At the PBEsol level, BaSr3Zr2O8 (space group Amm2) (remark: doubtful) shows a directionally averaged hole effective mass (harmonic mean) of 1.744 m₀.
At the bond-order (force field) level, zinc telluride shows an average volume per atom of 27 A^3/atom. Experimentally, it has a volume of 28.22 Å³/atom (diffraction).
According to HSE06@PBE, the InGa2PAs2 (100) surface (space group Imm2) (8.1 Å film) has an IP of 5.5 eV.
According to PBEsol, AlGa3N4 (space group Pm-3m) (remark: doubtful) has an εs of 40.
According to r2SCAN, GaAlNAs (space group P3m1) has a cell parameter a of 3.583 Å and a lattice constant c of 5.946 Å.
According to PBE, Hf2TiC3 (space group Immm) (remark: doubtful: it includes the strain energy of another functional's geometry) has a formation energy per atom of -0.9 eV/atom.
According to WC, the gallium monophosphide (110) surface (5.8 Å film) has an electron affinity χ of 4.9 eV. In experiments on it, the electron affinity is 3.45 eV (single crystal, (110) face, cleaved surface, approximate preliminary value, photoemission).
According to HSE06+D3(BJ), the (110) surface of zinc-blende InSb (space group F-43m) (11.7 Å film) has an electron affinity χ of 3.8 eV. When the (110) surface of InSb (F-43m) is measured, the electron affinity is 4.59 eV (single crystal, (110) face, photoelectric threshold minus gap).
At the PBE+D3(BJ) level, a neutral Se vacancy defect (VSe) (site 3 of 3) in Hf2ZrSe6 (space group P-3m1) (36-atom cell) shows a mean outward displacement of first-shell atoms from the defect site of 0.054 Å and a maximum change in position of a host atom of 0.055 Å.
According to MACE-MPA-0 (machine-learned potential), SrPbZrNbO6 (space group P2/m) has a polycrystalline shear modulus in the Voigt-Reuss-Hill approximation of 58.93 GPa, a VRH-averaged elastic modulus E of 155.4 GPa, a maximum phonon frequency at Γ (simulation cell) of 600.7 1/cm, a Voigt-Reuss-Hill Poisson ratio ν_VRH of 0.319, a polycrystalline longitudinal sound velocity of 5.720 km s⁻¹ and a vt (polycrystal) of 2.952 km s⁻¹.
According to PBEsol, Ru2GeSi (space group P21) has a cell parameter a of 4.757 Å, a cell length b of 4.764 Å, a lattice constant c of 4.771 Å, a theoretical density of 9.303 g/cc, a mean NN distance of 2.416 Å and a conventional-cell β of 90.89 deg.
At the PBE+SOC level, Ta3C2Si (space group P6_3/mmc) shows a D(E) averaged from about 0.4 eV below to about 0.4 eV above EF of 0.450 states/eV per atom.
According to PBE, Bi substituting for Si in hexagonal diamond Si (space group P63/mmc) (1 in 36) has a cell parameter a of 3.886 Å, a lattice constant c of 6.378 Å, an average distance from the dopant site to its 4 nearest neighbors of 2.657 Å and an atomic volume change ΔΩ/Ω0 of 2.085 %.
According to PBEsol, the Li2MgPb (0001) surface (space group P6_3/mmc) (13.0 Å film) has a mean NN distance of 2.834 Å, a separation of the film's two opposite outermost atomic planes of 11.05 Å and a shortest interatomic contact of 2.731 Å.
According to PBEsol, the Y3AlO6 (010) surface (space group Cm) (5.2 Å film) has a mean NN distance of 1.961 Å, a separation of the film's two opposite outermost atomic planes of 4.821 Å and a shortest interatomic contact of 1.721 Å.
At the SCAN level, a neutral Se vacancy (site 3 of 6) in Sn2Ge2SSe3 (space group Pm) (32-atom cell, from the pure elements) (remark: doubtful: it includes the strain energy of another functional's geometry) shows an E_f of 2.4 eV.
According to r²SCAN+rVV10, a neutral S-on-Ga antisite in a sheet of GaS (36-atom cell) (remark: doubtful) has a total spin magnetic moment of the cell of 1 μB.
At the PBE+D3 level, a neutral N vacancy defect (VN) in trigermanium tetranitride (space group I-43d) (28-atom cell, N-rich) (remark: doubtful: it includes the strain energy of another functional's geometry) shows an E_f of 2.5 eV.
According to r2SCAN, C15 HfZn2 (remark: doubtful) has a D(E) averaged from about 0.4 eV below to about 0.4 eV above EF of 0.841 states/eV per atom.
According to PBE, the potassium lutetium sulfide (11-20) surface (space group R-3m) (4.0 Å film) has an IP of 5.4 eV.
According to PBE+D3, S substituting for N (next to 4 Ga) in Ga3AlN2P2 (space group Cm) (1 in 8) (remark: doubtful: it includes the strain energy of another functional's geometry) has a substitutional energy of -0.3 eV.
At the AM05 level, NbV5Sn2 (space group P-4m2) (remark: doubtful) shows a D(E) averaged from about 0.4 eV below to about 0.4 eV above EF of 1.131 states/eV per atom.
At the PBE+D3(BJ) level, the wurtzite cadmium(II) telluride (11-20) surface (space group P6_3mc) (11.7 Å film) (remark: doubtful: it includes the strain energy of another functional's geometry) shows a surface energy of 0.4 J m⁻².
According to PBEsol, the TiWC (11-20) surface (space group P3m1) (4.5 Å film) has an E_vac − EF of 3.7 eV.